Calculated properties

Q: What does MACE-MPA-0 (machine-learned potential) give for Ni6PdCo (P4/mmm)?
A: The ΔHf is 0.0 eV per atom.

Task: estimate the TPSS result for Ba5Zn6 (P-6m2).
Answer: average DOS within approximately ±0.4 eV of the Fermi level 0.858 states/eV per atom

Q: What does DFT-PBEsol give for Ti2Nb4Mo8AlAg (C2/m) (-0.8% uniaxial strain along [100])?
A: The average volume per atom is 16 A^3/atom.

Q: What does HSE06+D3 give for MgAt2 (#164)?
A: The average volume per atom is 38 A^3/atom.

Q: What does DFT-PBEsol give for M'-lutetium tantalate (#13)?
A: The hole effective mass (harmonic mean over directions) is 1.914 m₀ and the median optical transition energy E_med is 8.469 eV.

Task: estimate the DFT-PBEsol result for CaAgSn2 intermetallic (#129).
Answer: average DOS within approximately ±0.2 eV of the Fermi level 0.483 states/eV per atom

Q: What does DFT-HSE06 give for AgNiCuAl (Pmmm)?
A: The average DOS within approximately ±0.2 eV of the Fermi level is 0.281 states/eV per atom and the average vF is 8.994 10⁵ m/s.

Task: estimate the GFN1-xTB (tight binding) result for Al5B2P2As5 (#160) (biaxial ε∥ = +1%, (0001) plane).
Answer: E(ε) − E(0) 1.924 meV atom⁻¹ and ⟨σ∥⟩ (tension positive) 1.579 GPa

Task: estimate the DFT-r2SCAN result for Ag3HfF7 (silver hafnium fluoride) (#8) (uniaxial strain ε = +1.2% along [100]) (remark: doubtful).
Answer: hole effective mass (harmonic mean over directions) 8.359 m₀

Task: estimate the MS-B86bl result for TiCoCu intermetallic (#107) (at p = 7.5 GPa).
Answer: average DOS within approximately ±0.2 eV of the Fermi level 0.601 states/eV per atom, average vF 2.687 10⁵ m/s, near-EF spin polarization -45.59 % and maximum site-projected spin moment 0.939 Bohr magnetons

Q: What does DFT-r2SCAN give for Ti2CoNiGe2 (titanium cobalt nickel germanide) (#26)?
A: The average volume per atom is 14 A^3/atom.

Task: estimate the DFT-r2SCAN result for Rb2VBr2I4 (#139).
Answer: ρ 4.286 g cm⁻³, average nearest-neighbor distance ⟨dNN⟩ 2.893 Å, lattice constant a 8.327 Å, lattice parameter c 9.938 Å and mean distance between the vanadium site and the 6 closest atoms 2.657 Å

Q: What does DFT-HSE06 give for Al5N3As2 (#5)?
A: The computed minimum direct band gap is 1.967 eV.

Q: What does DFT (LDA) give for AgAlSTe (#1) (P1-type order, 58% pairs of dissimilar atoms) (remark: doubtful: it includes the strain energy of another functional's geometry)?
A: The ΔHf is -0.5 eV per atom.

Task: estimate the DFT-PBEsol result for manganese hexafluorotitanate (#148).
Answer: single-crystal elastic constant C44 24.30 GPa, maximum site-projected spin moment 4.288 Bohr magnetons, νH -0.038, longitudinal wave velocity of the polycrystalline aggregate 3.470 km/s, polycrystalline transverse sound velocity 2.498 km/s and elastic-constant Debye temperature TD 329.5 K

Task: estimate the MACE-MPA-0 (machine-learned potential) result for LaGeNO2 (#51).
Answer: ΔHf -1.9 eV per atom

Task: estimate the DFT-HSE06 result for BeHgZn2Se4 (beryllium mercury zinc selenide) (#160) (uniaxial strain ε = +1% along [0001]).
Answer: computed band gap 1.3 eV

Q: What does SevenNet-l3i5 (machine-learned potential) give for SrCuF4 (I41/a)?
A: The bulk modulus is 59 GPa.

Q: What does DFT-HSE06 give for ZnAuSb (zinc gold antimonide) (#186) (biaxial ε∥ = +3%, (0001) plane)?
A: The average DOS within approximately ±0.2 eV of the Fermi level is 0.244 states/eV per atom.

Q: What does DFT-HSE06 give for C15 Laves phase TaV2 (remark: doubtful: it includes the strain energy of another functional's geometry)?
A: The ΔHf is -0.2 eV per atom.

Task: estimate the DFT-PBEsol result for CaWSe4 (I41/a).
Answer: bulk modulus 41 GPa

Task: estimate the DFT-HSE06 result for GaAl4As5 (gallium aluminum arsenide) (#119).
Answer: average volume per atom 23 A^3/atom

Q: What does DFT-r2SCAN give for LiLuNiPb intermetallic (#216) (biaxial ε∥ = +0.5%, (001) plane) (remark: doubtful)?
A: The CBM effective mass is 0.63 m₀.

Task: estimate the PBEsol+SOC result for Sc3FeSe6 (scandium iron selenide) (#148).
Answer: computed band gap 0.0 eV

Task: estimate the EV93 result for FeNi5 intermetallic (#123) (biaxial ε∥ = +3%, (001) plane).
Answer: magnetization M 1.0 μ_B/atom

Task: estimate the DFT-PBEsol result for SrMgAg2Au3 intermetallic (#5) (at the lattice parameters of CaMgAg2Au3).
Answer: average DOS within approximately ±0.2 eV of the Fermi level 0.342 states/eV per atom, isotropic shear modulus μ (Hill approximation) 32.60 GPa, VRH Young's modulus 88.81 GPa, νH 0.362, longitudinal wave velocity of the polycrystalline aggregate 3.627 km/s and polycrystalline transverse sound velocity 1.685 km/s

Q: What does DFT-HSE06 give for LiZrCoSi (F-43m) (remark: without LO-TO splitting)?
A: The highest-frequency Γ mode without LO–TO splitting is 488 cm-1.

Task: estimate the OFR2 result for Nb4V2Mo3 intermetallic (#164) (biaxially strained by +2% in the (0001) plane, cell otherwise fixed).
Answer: average DOS within approximately ±0.2 eV of the Fermi level 1.115 states/eV per atom

When C14H10Br4FeS9 (P-1) is measured, the volume is 16.32 Å³/atom (296 K, diffraction).
Q: What does r2SCAN+D3(BJ) give for C14H10Br4FeS9 (#2)?
A: The average volume per atom is 16 A^3/atom.

When MgWO4 (P2/c) is measured, the volume is 11.00 Å³/atom (diffraction).
Task: estimate the DFT-PBEsol result for wolframite-type magnesium tungstate (#13).
Answer: average volume per atom 11 A^3/atom

Q: What does r2SCAN+D3(BJ) give for C2H12Ga2N2 (#14)?
A: The ρ is 2.001 g cm⁻³, the average nearest-neighbor distance ⟨dNN⟩ is 1.227 Å, the lattice constant a is 4.929 Å, the lattice constant b is 7.084 Å and the mean distance between the gallium site and the 2 closest atoms is 1.571 Å.

Q: What does LAK give for RuCo4Al5 intermetallic (#65) (remark: doubtful: it includes the strain energy of another functional's geometry)?
A: The ΔHf is -0.5 eV per atom.